Simulation summary

The (10-10) surface of strontium telluride (SrTe) (P63/mmc) (thickness t = 4.0 Å) was studied in hybrid DFT (HSE06), where its electron affinity equals 2.51 eV. Experimentally, SrTe (Fm-3m) has an electron affinity of 2.4 eV (temperature dependence of conductivity and thermionic emission).